C5H11N (P21/c): theory against experiment

Volume
- calculated, r²SCAN+rVV10: 7.45 Å³/atom
- measured: 8.03 Å³/atom (150 K, diffraction)